orthorhombic GaRuMg (Amm2) / vdW-DF-cx / calculated energy band gap: 0.00 eV
monoclinic Ga4PdCo2Ir (C2/m), C2/m order / HSEsol / calculated energy band gap: 0.00 eV
rhombohedral Zn3La4 (R-3) / r²SCAN / calculated energy band gap: 0.00 eV
trigonal BiSF (P3m1) / r²SCAN / calculated energy band gap: 1.76 eV
monoclinic Ir2CoGe4 (C2/m) / GGA-PBEsol / calculated energy band gap: 0.00 eV
trigonal AuPd2Te6 (P-31m), +1.2% biaxial strain in the (0001) plane / r2SCAN-L / calculated energy band gap: 0.00 eV
CaZnOTe (P63mc) / evGW0@PBEsol / calculated energy band gap: 2.80 eV
monoclinic PNO2F6 (C2/m), at 1 GPa / QSGW / calculated energy band gap: 11.44 eV
Sc2OsAu (P4/mmm) / HSE / calculated energy band gap: 0.00 eV
trigonal ordered ZrSnS3.5Se0.5 (P3m1) / HISS / calculated energy band gap: 1.68 eV
Mg2PbCl6 (P-31m), +3% biaxial strain in the (0001) plane / HSE / calculated energy band gap: 5.14 eV
Nb4GaC2P (P-6m2) / DFT-LDA / calculated energy band gap: 0.00 eV
orthorhombic RuW4MoTa6 (Imm2) / WC / calculated energy band gap: 0.00 eV
triclinic ordered MgSe0.25S0.25Te0.5 (P1) / GW (G₀W₀@HSE06) / calculated energy band gap: 3.47 eV
MgBePbGeAs4 (C2), on the lattice of MgBeSnPbAs4 / HSE / calculated energy band gap: 0.58 eV
Cu3AsS4 (P-43m), -2% biaxial strain in the (111) plane / HSE / calculated energy band gap: 0.00 eV [measured: unstrained Cu3AsS4 (Pmn21): band gap 1.24 eV]
A15 Nb3Ge (Pm-3n), -0.5% biaxial strain in the (111) plane / WC / calculated energy band gap: 0.00 eV [measured: unstrained Nb3Ge (A15, Pm-3n): band gap 0 eV (a metal, no gap)]
tetragonal AlMoNb2 (P42/mmc) / LAK / calculated energy band gap: 0.00 eV
orthorhombic Ag4Pd3Sr2 (Fmmm) / MS-B86bl / calculated energy band gap: 0.00 eV
monoclinic NiCo4Ru3 (Pm) / GGA-PBEsol / calculated energy band gap: 0.00 eV
tetragonal Ni2RhMo (P4/mmm) / HSE / calculated energy band gap: 0.00 eV
rhombohedral Al6N5As (R3), -0.5% biaxial strain in the (0001) plane / GGA-PBEsol / calculated energy band gap: 2.09 eV
BiSb3Te6 (C2/m), C2/m order with 37% unlike pairs / r²SCAN / calculated energy band gap: 0.00 eV [measured: BiSb3Te6 (alloy, R-3m): band gap 0.17 eV (FTIR absorption edge)]
tetragonal CuAgBaSb2 (P4/nmm) / HSE / calculated energy band gap: 0.00 eV
rhombohedral Ga7N2As3Sb2 (R3m) / HSE / calculated energy band gap: 0.00 eV
tetragonal Pd3Co (P4/nmm), on the lattice of CoNi3 / HSE / calculated energy band gap: 0.00 eV
Sc3Sb2Te (C2/m), Immm order / GGA-PBEsol (remark: doubtful: it relaxed to a cell whose proportions differ from the given one's by over 8%) / calculated energy band gap: 0.00 eV
K2NaP (P63/mmc) / HSE / calculated energy band gap: 0.98 eV
tetragonal CuPdSrAsSb (P4/nmm) / HSE / calculated energy band gap: 0.00 eV
monoclinic Gd2BaSe3 (C2/m) / HISS / calculated energy band gap: 0.00 eV
trigonal Al2MoTi3 (P-3m1) / r2SCAN+rVV10 / calculated energy band gap: 0.00 eV
L10 RhTi, -1% biaxial strain in the (001) plane / r2SCAN-L / calculated energy band gap: 0.00 eV [measured: unstrained RhTi (phase not stated): band gap 0 eV (a metal, no gap)]